Relaxed structures from a DFT study of Ca on Al's site in AlP (F-43m)

They can include metastable forms and reference structures, such as a clean host or a free molecule. Learned potentials proposed many of the starting structures, and made any amorphous part.

A periodic cell (Al26CaP27, net moment 1 μB), relaxed in HSE06 with forces of up to 0.15 eV/Å left:
54
Lattice="-8.2175 0 8.2175 0 8.2175 8.2175 -8.2175 8.2175 0" pbc="T T T"
Al -5.503 2.82 2.716
Al -2.82 0.13 2.799
Al -8.255 5.44 2.85
P -4.119 4.165 4.1
P -6.86 6.878 4.105
P -9.592 9.648 4.13
Al -5.418 0.129 5.401
Al -2.732 2.822 5.484
Al -10.949 5.464 5.487
Al -5.508 5.497 5.488
Al -8.235 8.236 5.477
P -6.861 4.102 6.842
P -9.593 6.86 6.844
P -4.128 6.877 6.84
P -12.304 9.65 6.844
P -6.867 9.616 6.847
P -9.572 12.429 6.864
Al -5.546 2.695 8.234
Al -13.588 5.442 8.181
Al -2.865 5.446 8.235
Al -8.227 5.468 8.208
Al -10.958 8.237 8.202
Al -5.498 8.235 8.216
Al -8.227 10.998 8.209
Ca -8.218 15.868 8.223
P -9.593 4.103 9.575
P -12.329 6.877 9.576
P -6.863 6.858 9.573
P -15.085 9.555 9.567
P -9.588 9.617 9.569
P -4.151 9.649 9.571
P -12.389 12.266 9.583
P -6.882 12.428 9.555
P -9.952 14.834 9.936
Al -8.201 2.695 10.889
Al -10.947 5.496 10.929
Al -5.503 5.467 10.932
Al -8.22 8.235 10.939
Al -13.719 8.266 10.933
Al -10.979 10.942 10.962
P -9.595 6.877 12.309
P -12.334 9.564 12.321
P -6.864 9.648 12.287
P -15.071 12.268 12.263
P -12.334 15.054 12.318
P -9.6 12.262 12.376
Al -8.199 5.446 13.572
Al -10.947 8.263 13.706
Al -13.693 10.944 13.674
Al -8.253 10.906 13.752
P -14.722 14.839 14.705
P -9.58 9.544 15.076
P -12.279 12.263 15.053
Al -10.903 10.908 16.401

A periodic cell (Al26CaP27, net moment 1 μB), relaxed in HSE06:
54
Lattice="-8.2175 0 8.2175 0 8.2175 8.2175 -8.2175 8.2175 0" pbc="T T T"
Al -5.5 2.807 2.72
Al -2.822 0.107 2.805
Al -8.253 5.442 2.836
P -4.117 4.153 4.102
P -6.864 6.87 4.109
P -9.594 9.635 4.129
Al -5.409 0.11 5.396
Al -2.733 2.807 5.485
Al -10.948 5.46 5.491
Al -5.505 5.49 5.485
Al -8.234 8.23 5.481
P -6.862 4.105 6.843
P -9.594 6.856 6.846
P -4.13 6.867 6.845
P -12.307 9.637 6.843
P -6.865 9.609 6.848
P -9.574 12.41 6.861
Al -5.526 2.712 8.229
Al -13.599 5.44 8.189
Al -2.848 5.445 8.233
Al -8.23 5.468 8.211
Al -10.957 8.232 8.205
Al -5.497 8.23 8.218
Al -8.223 10.989 8.213
Ca -8.212 15.947 8.214
P -9.597 4.104 9.578
P -12.327 6.871 9.576
P -6.863 6.853 9.575
P -15.045 9.598 9.607
P -9.586 9.609 9.574
P -4.147 9.635 9.579
P -12.376 12.275 9.587
P -6.876 12.412 9.561
P -9.93 14.85 9.914
Al -8.208 2.708 10.907
Al -10.952 5.493 10.935
Al -5.505 5.462 10.932
Al -8.218 8.229 10.943
Al -13.71 8.252 10.946
Al -10.975 10.939 10.963
P -9.593 6.869 12.311
P -12.334 9.566 12.323
P -6.858 9.636 12.293
P -15.069 12.273 12.275
P -12.335 15.037 12.32
P -9.602 12.272 12.366
Al -8.203 5.442 13.585
Al -10.958 8.249 13.7
Al -13.694 10.939 13.679
Al -8.248 10.921 13.734
P -14.731 14.842 14.717
P -9.616 9.585 15.04
P -12.29 12.27 15.054
Al -10.922 10.92 16.408

A periodic cell (Al26CaP27, net moment 1 μB), relaxed in DD-RSH-CAM with forces of up to 0.15 eV/Å left:
54
Lattice="-8.2175 0 8.2175 0 8.2175 8.2175 -8.2175 8.2175 0" pbc="T T T"
Al -5.503 2.82 2.716
Al -2.82 0.13 2.799
Al -8.254 5.439 2.851
P -4.12 4.165 4.1
P -6.86 6.878 4.105
P -9.591 9.649 4.129
Al -5.418 0.129 5.401
Al -2.732 2.822 5.484
Al -10.949 5.465 5.487
Al -5.508 5.497 5.488
Al -8.235 8.236 5.477
P -6.861 4.102 6.842
P -9.593 6.86 6.844
P -4.128 6.878 6.839
P -6.867 9.616 6.847
P -12.304 9.65 6.845
P -9.572 12.429 6.864
Al -5.545 2.695 8.234
Al -13.587 5.442 8.182
Al -2.865 5.445 8.234
Al -8.227 5.468 8.208
Al -10.958 8.236 8.202
Al -5.498 8.234 8.216
Al -8.226 10.998 8.209
Ca -8.218 15.866 8.223
P -9.593 4.103 9.575
P -12.329 6.877 9.577
P -6.863 6.858 9.573
P -15.086 9.555 9.567
P -9.588 9.617 9.569
P -4.151 9.649 9.57
P -12.389 12.267 9.582
P -6.882 12.428 9.554
P -9.954 14.831 9.938
Al -8.201 2.695 10.889
Al -10.947 5.496 10.929
Al -5.503 5.467 10.932
Al -8.22 8.235 10.939
Al -13.719 8.267 10.934
Al -10.978 10.943 10.962
P -9.595 6.877 12.309
P -12.334 9.565 12.321
P -6.864 9.648 12.287
P -15.071 12.268 12.263
P -12.334 15.056 12.319
P -9.6 12.262 12.376
Al -8.2 5.446 13.572
Al -10.947 8.264 13.706
Al -13.693 10.944 13.674
Al -8.253 10.906 13.752
P -14.721 14.836 14.703
P -9.58 9.544 15.077
P -12.279 12.264 15.054
Al -10.904 10.909 16.401

A periodic cell (Al26CaP27, net moment 1 μB), relaxed in DD-RSH-CAM:
54
Lattice="-8.2175 0 8.2175 0 8.2175 8.2175 -8.2175 8.2175 0" pbc="T T T"
Al -5.502 2.808 2.718
Al -2.814 0.116 2.796
Al -8.246 5.439 2.839
P -4.119 4.151 4.103
P -6.863 6.874 4.11
P -9.593 9.638 4.131
Al -5.421 0.12 5.407
Al -2.731 2.81 5.487
Al -5.501 5.496 5.484
Al -8.236 8.23 5.482
P -6.857 4.109 6.84
P -9.594 6.849 6.843
P -4.128 6.873 6.845
P -12.303 9.641 6.847
P -6.863 9.61 6.846
P -9.573 12.412 6.865
Al -5.533 2.706 8.229
Al -13.597 5.438 8.194
Al -2.852 5.444 8.23
Al -8.225 5.467 8.212
Al -10.954 8.23 8.202
Al -5.499 8.228 8.219
Al -8.227 10.985 8.21
Ca -8.211 15.926 8.218
P -9.596 4.109 9.58
P -6.858 6.849 9.58
P -12.326 6.874 9.576
P -15.058 9.585 9.595
P -9.592 9.611 9.576
P -4.152 9.637 9.575
P -12.381 12.273 9.581
P -6.88 12.408 9.557
P -9.931 14.838 9.918
Al -8.208 2.704 10.903
Al -10.954 5.494 10.939
Al -5.498 5.462 10.938
Al -8.218 8.229 10.939
Al -13.711 8.256 10.944
Al -10.976 10.947 10.963
P -9.591 6.873 12.31
P -12.333 9.571 12.321
P -6.862 9.637 12.288
P -15.072 12.272 12.271
P -12.336 15.056 12.321
P -9.596 12.271 12.371
Al -8.207 5.44 13.583
Al -10.957 8.254 13.698
Al -13.694 10.945 13.678
Al -8.245 10.917 13.74
Al -10.953 13.68 13.702
P -14.729 14.831 14.716
P -9.609 9.577 15.049
P -12.285 12.27 15.057
Al -10.917 10.918 16.412

A periodic cell (Al26CaP27, charge +1), relaxed in HSE06:
54
Lattice="-8.2175 0 8.2175 0 8.2175 8.2175 -8.2175 8.2175 0" pbc="T T T"
Al -5.532 2.938 2.691
Al -2.868 0.313 2.845
Al -8.301 5.466 2.932
P -4.117 4.212 4.102
P -6.875 6.895 4.134
P -9.591 9.706 4.192
Al -5.356 0.28 5.34
Al -2.705 2.936 5.516
Al -10.901 5.399 5.53
Al -5.52 5.505 5.503
Al -8.241 8.248 5.506
Al -5.469 10.922 5.452
P -6.862 4.081 6.844
P -9.585 6.848 6.849
P -12.243 9.695 6.838
P -4.152 6.895 6.856
P -6.882 9.648 6.862
P -9.531 12.567 6.91
Al -13.517 5.473 8.138
Al -8.225 5.447 8.208
Al -10.929 8.247 8.196
Al -5.525 8.249 8.22
Al -13.805 10.846 8.224
Al -8.229 11.051 8.21
Ca -8.236 15.518 8.221
Al -2.948 5.469 8.286
P -15.153 9.428 9.503
P -6.927 12.563 9.515
P -9.59 4.085 9.572
P -6.866 6.848 9.567
P -12.301 6.894 9.563
P -9.572 9.642 9.556
P -4.216 9.709 9.569
P -12.419 12.197 9.576
P -10.144 14.862 10.131
Al -16.422 10.858 10.849
Al -5.546 5.4 10.884
Al -10.932 5.506 10.917
Al -13.73 8.248 10.923
Al -8.211 8.246 10.913
Al -10.983 10.915 10.968
P -6.853 9.694 12.226
P -15.075 12.21 12.238
P -9.58 6.895 12.286
P -12.337 9.539 12.319
P -12.31 14.925 12.293
P -9.593 12.197 12.403
Al -8.151 5.475 13.498
Al -10.94 8.25 13.714
Al -8.242 10.844 13.789
P -14.552 14.876 14.536
P -9.522 9.428 15.137
P -12.257 12.211 15.057
Al -10.867 10.858 16.404

A periodic cell (Al26CaP27, atomic moments summing to 0.5 μB), relaxed in HSE06 with forces of up to 0.14 eV/Å left:
54
Lattice="-8.2175 0 8.2175 0 8.2175 8.2175 -8.2175 8.2175 0" pbc="T T T"
Al -5.503 2.819 2.716
Al -2.82 0.13 2.8
Al -8.255 5.44 2.851
P -4.119 4.164 4.1
P -6.86 6.877 4.105
P -9.591 9.648 4.129
Al -5.417 0.128 5.401
Al -2.732 2.822 5.484
Al -10.949 5.465 5.487
Al -5.508 5.496 5.488
Al -8.234 8.236 5.477
P -6.862 4.102 6.842
P -9.593 6.861 6.843
P -4.128 6.876 6.839
P -12.304 9.649 6.844
P -6.866 9.615 6.847
P -9.573 12.429 6.864
Al -5.545 2.696 8.233
Al -13.588 5.442 8.181
Al -2.865 5.446 8.236
Al -8.227 5.469 8.208
Al -10.958 8.236 8.203
Al -5.496 8.234 8.216
Al -8.226 10.998 8.209
Ca -8.218 15.867 8.223
P -9.593 4.103 9.573
P -12.329 6.876 9.577
P -6.863 6.859 9.573
P -15.083 9.557 9.57
P -9.587 9.616 9.569
P -4.15 9.649 9.571
P -12.389 12.266 9.583
P -6.881 12.428 9.556
P -9.954 14.833 9.938
Al -8.202 2.696 10.889
Al -10.947 5.496 10.929
Al -5.504 5.466 10.931
Al -8.219 8.235 10.94
Al -13.718 8.266 10.935
Al -10.978 10.942 10.962
P -9.595 6.876 12.309
P -12.334 9.565 12.321
P -6.863 9.647 12.288
P -15.071 12.267 12.263
P -12.335 15.053 12.318
P -9.601 12.262 12.376
Al -8.199 5.446 13.571
Al -10.948 8.263 13.705
Al -13.693 10.944 13.675
Al -8.253 10.907 13.751
P -14.72 14.837 14.702
P -9.583 9.548 15.074
P -12.28 12.264 15.053
Al -10.905 10.91 16.401

A periodic cell (Al26CaP27, charge -1), relaxed in HSE06:
54
Lattice="-8.2175 0 8.2175 0 8.2175 8.2175 -8.2175 8.2175 0" pbc="T T T"
P -4.12 4.114 4.098
P -6.861 6.848 4.089
P -9.607 9.591 4.094
Al -2.744 2.744 5.474
Al -5.492 5.485 5.471
Al -8.232 8.214 5.459
Al -5.485 10.948 5.468
P -6.854 4.108 6.835
P -9.599 6.848 6.837
P -4.112 6.846 6.84
P -12.341 9.591 6.829
P -6.864 9.582 6.842
P -9.596 12.346 6.84
Al -5.482 2.742 8.222
Al -8.228 5.469 8.208
Al -10.976 8.214 8.204
Al -5.481 8.213 8.212
Al -8.228 10.965 8.207
Al -11 13.664 8.235
Ca -8.21 16.337 8.231
P -9.601 4.109 9.582
P -12.346 6.848 9.576
P -6.857 6.844 9.579
P -9.593 9.582 9.572
P -4.118 9.59 9.585
P -12.349 12.304 9.575
P -6.861 12.345 9.574
P -14.941 9.727 9.712
P -9.767 14.892 9.75
Al -10.964 5.485 10.944
Al -5.495 10.96 10.942
Al -8.214 2.743 10.953
Al -13.69 8.243 10.963
Al -8.223 8.213 10.955
Al -2.77 8.197 10.967
Al -10.967 10.947 10.952
Al -13.701 13.683 10.953
Al -8.255 13.659 10.984
P -9.595 6.847 12.325
P -12.33 9.579 12.324
P -6.851 9.589 12.32
P -15.079 12.305 12.304
P -9.592 12.3 12.337
P -12.336 15.071 12.318
Al -10.972 8.239 13.682
Al -5.469 8.197 13.667
Al -8.242 10.952 13.688
Al -16.418 13.664 13.654
Al -10.97 13.682 13.684
P -9.714 9.708 14.941
P -14.908 14.895 14.888
P -12.317 12.3 15.062
Al -10.966 10.953 16.413
Al -13.67 13.662 16.398

A periodic cell (Al26CaP27, atomic moments summing to 0.5 μB), relaxed in HSE06:
54
Lattice="-8.2175 0 8.2175 0 8.2175 8.2175 -8.2175 8.2175 0" pbc="T T T"
Al -5.5 2.807 2.72
Al -2.822 0.107 2.805
Al -8.253 5.442 2.836
P -4.117 4.153 4.102
P -6.864 6.87 4.109
P -9.594 9.635 4.129
Al -5.409 0.11 5.396
Al -2.733 2.807 5.485
Al -10.948 5.46 5.491
Al -5.505 5.49 5.485
Al -8.234 8.23 5.481
P -6.862 4.105 6.843
P -9.594 6.856 6.846
P -4.13 6.867 6.845
P -12.307 9.637 6.843
P -6.865 9.609 6.848
P -9.574 12.41 6.861
Al -5.526 2.712 8.229
Al -13.599 5.44 8.189
Al -2.848 5.445 8.233
Al -8.23 5.468 8.211
Al -10.957 8.232 8.205
Al -5.497 8.23 8.218
Al -8.223 10.989 8.213
Ca -8.212 15.947 8.214
P -9.597 4.104 9.578
P -12.327 6.871 9.576
P -6.863 6.853 9.575
P -15.045 9.598 9.607
P -9.586 9.609 9.574
P -4.147 9.635 9.579
P -12.376 12.275 9.587
P -6.876 12.412 9.561
P -9.93 14.85 9.914
Al -8.208 2.708 10.907
Al -10.952 5.493 10.935
Al -5.505 5.462 10.932
Al -8.218 8.229 10.943
Al -13.71 8.252 10.946
Al -10.975 10.939 10.963
P -9.593 6.869 12.311
P -12.334 9.566 12.323
P -6.858 9.636 12.293
P -15.069 12.273 12.275
P -12.335 15.037 12.32
P -9.602 12.272 12.366
Al -8.203 5.442 13.585
Al -10.958 8.249 13.7
Al -13.694 10.939 13.679
Al -8.248 10.921 13.734
P -14.731 14.842 14.717
P -9.616 9.585 15.04
P -12.29 12.27 15.054
Al -10.922 10.92 16.408

A periodic cell (Al26CaP27, charge +1), relaxed in DD-RSH-CAM:
54
Lattice="-8.2175 0 8.2175 0 8.2175 8.2175 -8.2175 8.2175 0" pbc="T T T"
Al -5.53 2.934 2.692
Al -2.866 0.312 2.843
Al -8.299 5.466 2.932
P -4.117 4.211 4.102
P -6.874 6.895 4.134
P -9.59 9.705 4.191
Al -5.358 0.28 5.343
Al -2.706 2.933 5.515
Al -10.902 5.4 5.529
Al -5.52 5.505 5.503
Al -8.242 8.247 5.506
Al -5.47 10.923 5.452
P -6.862 4.081 6.843
P -9.585 6.847 6.85
P -12.244 9.694 6.839
P -4.152 6.896 6.855
P -6.882 9.646 6.861
P -9.531 12.562 6.909
Al -13.517 5.473 8.14
Al -8.225 5.446 8.208
Al -10.93 8.245 8.195
Al -5.525 8.248 8.22
Al -13.804 10.849 8.225
Al -8.229 11.048 8.21
Ca -8.235 15.519 8.221
Al -2.947 5.469 8.284
P -15.152 9.432 9.505
P -6.926 12.558 9.515
P -9.591 4.085 9.572
P -6.866 6.847 9.567
P -12.302 6.894 9.564
P -9.572 9.641 9.557
P -4.215 9.708 9.568
P -12.418 12.199 9.576
P -10.143 14.86 10.13
Al -5.545 5.401 10.885
Al -10.933 5.506 10.917
Al -8.211 8.245 10.913
Al -13.729 8.252 10.923
Al -16.421 10.86 10.85
Al -10.983 10.917 10.968
P -6.855 9.693 12.226
P -15.076 12.212 12.238
P -9.581 6.896 12.286
P -12.337 9.542 12.319
P -12.311 14.925 12.294
P -9.592 12.199 12.402
Al -8.153 5.476 13.498
Al -10.941 8.254 13.714
Al -8.243 10.846 13.788
P -14.552 14.874 14.537
P -9.523 9.431 15.136
P -12.258 12.212 15.058
Al -10.868 10.86 16.403

A periodic cell (Al26CaP27, atomic moments summing to 0.5 μB), relaxed in DD-RSH-CAM with forces of up to 0.16 eV/Å left:
54
Lattice="-8.2175 0 8.2175 0 8.2175 8.2175 -8.2175 8.2175 0" pbc="T T T"
Al -5.501 2.817 2.718
Al -2.819 0.128 2.799
Al -8.254 5.439 2.851
P -4.119 4.165 4.1
P -6.86 6.878 4.105
P -9.591 9.647 4.128
Al -5.417 0.126 5.401
Al -2.734 2.819 5.483
Al -10.95 5.465 5.487
Al -5.509 5.496 5.488
Al -8.235 8.236 5.477
P -6.862 4.101 6.842
P -9.593 6.86 6.843
P -4.128 6.877 6.839
P -12.306 9.649 6.845
P -6.866 9.615 6.847
P -9.574 12.427 6.862
Al -5.544 2.697 8.235
Al -13.588 5.442 8.183
Al -2.865 5.445 8.234
Al -8.228 5.469 8.207
Al -10.958 8.237 8.202
Al -5.497 8.234 8.216
Al -8.226 10.998 8.209
Ca -8.218 15.869 8.223
P -9.593 4.102 9.573
P -12.329 6.877 9.577
P -6.863 6.858 9.573
P -15.082 9.559 9.57
P -9.587 9.616 9.569
P -4.149 9.647 9.571
P -12.388 12.267 9.582
P -6.88 12.425 9.557
P -9.954 14.831 9.938
Al -8.2 2.698 10.89
Al -10.947 5.496 10.928
Al -5.503 5.467 10.932
Al -8.219 8.235 10.94
Al -13.718 8.268 10.935
Al -10.978 10.943 10.962
P -9.595 6.877 12.309
P -12.334 9.565 12.321
P -6.864 9.646 12.289
P -15.072 12.269 12.264
P -12.335 15.055 12.318
P -9.6 12.264 12.375
Al -8.2 5.445 13.571
Al -10.948 8.265 13.705
Al -13.693 10.944 13.675
Al -8.255 10.908 13.749
P -14.721 14.835 14.703
P -9.583 9.549 15.073
P -12.281 12.265 15.054
Al -10.906 10.911 16.399

A periodic cell (Al26CaP27, charge -1), relaxed in DD-RSH-CAM:
54
Lattice="-8.2175 0 8.2175 0 8.2175 8.2175 -8.2175 8.2175 0" pbc="T T T"
P -4.12 4.115 4.098
P -6.861 6.848 4.088
P -9.607 9.59 4.093
Al -2.744 2.744 5.474
Al -5.493 5.485 5.471
Al -8.232 8.215 5.459
Al -5.485 10.948 5.468
P -6.854 4.107 6.835
P -9.599 6.848 6.837
P -4.112 6.846 6.841
P -12.342 9.591 6.829
P -6.864 9.582 6.843
P -9.596 12.346 6.84
Al -5.481 2.743 8.224
Al -8.228 5.469 8.208
Al -10.976 8.215 8.204
Al -5.481 8.213 8.213
Al -8.229 10.965 8.207
Al -11.001 13.664 8.236
Ca -8.21 16.34 8.231
P -9.601 4.108 9.581
P -12.346 6.848 9.575
P -6.857 6.844 9.579
P -9.593 9.582 9.572
P -4.117 9.59 9.585
P -12.349 12.304 9.574
P -6.861 12.345 9.573
P -14.94 9.728 9.713
P -9.767 14.892 9.75
Al -10.963 5.485 10.944
Al -5.496 10.96 10.941
Al -8.212 2.743 10.954
Al -13.689 8.244 10.964
Al -8.223 8.213 10.956
Al -2.771 8.195 10.967
Al -10.967 10.947 10.951
Al -13.701 13.683 10.953
Al -8.256 13.659 10.985
P -9.595 6.847 12.326
P -12.33 9.579 12.324
P -6.851 9.589 12.321
P -15.08 12.304 12.304
P -9.592 12.299 12.337
P -12.336 15.072 12.318
Al -10.973 8.241 13.681
Al -8.243 10.953 13.688
Al -16.417 13.664 13.654
Al -10.97 13.682 13.684
Al -13.686 16.412 13.667
P -9.715 9.709 14.94
P -14.908 14.895 14.888
P -12.317 12.299 15.062
Al -10.967 10.953 16.411
Al -13.67 13.661 16.396

A periodic cell (Al26CaP27, atomic moments summing to 0.5 μB), relaxed in DD-RSH-CAM:
54
Lattice="-8.2175 0 8.2175 0 8.2175 8.2175 -8.2175 8.2175 0" pbc="T T T"
Al -5.5 2.807 2.72
Al -2.822 0.107 2.805
Al -8.253 5.442 2.836
P -4.117 4.153 4.102
P -6.864 6.87 4.109
P -9.594 9.635 4.129
Al -5.409 0.11 5.396
Al -2.733 2.807 5.485
Al -10.948 5.46 5.491
Al -5.505 5.49 5.485
Al -8.234 8.23 5.481
P -6.862 4.105 6.843
P -9.594 6.856 6.846
P -4.13 6.867 6.845
P -12.307 9.637 6.843
P -6.865 9.609 6.848
P -9.574 12.41 6.861
Al -5.526 2.712 8.229
Al -13.599 5.44 8.189
Al -2.848 5.445 8.233
Al -8.23 5.468 8.211
Al -10.957 8.232 8.205
Al -5.497 8.23 8.218
Al -8.223 10.989 8.213
Ca -8.212 15.947 8.214
P -9.597 4.104 9.578
P -12.327 6.871 9.576
P -6.863 6.853 9.575
P -15.045 9.598 9.607
P -9.586 9.609 9.574
P -4.147 9.635 9.579
P -12.376 12.275 9.587
P -6.876 12.412 9.561
P -9.93 14.85 9.914
Al -8.208 2.708 10.907
Al -10.952 5.493 10.935
Al -5.505 5.462 10.932
Al -8.218 8.229 10.943
Al -13.71 8.252 10.946
Al -10.975 10.939 10.963
P -9.593 6.869 12.311
P -12.334 9.566 12.323
P -6.858 9.636 12.293
P -15.069 12.273 12.275
P -12.335 15.037 12.32
P -9.602 12.272 12.366
Al -8.203 5.442 13.585
Al -10.958 8.249 13.7
Al -13.694 10.939 13.679
Al -8.248 10.921 13.734
P -14.731 14.842 14.717
P -9.616 9.585 15.04
P -12.29 12.27 15.054
Al -10.922 10.92 16.408
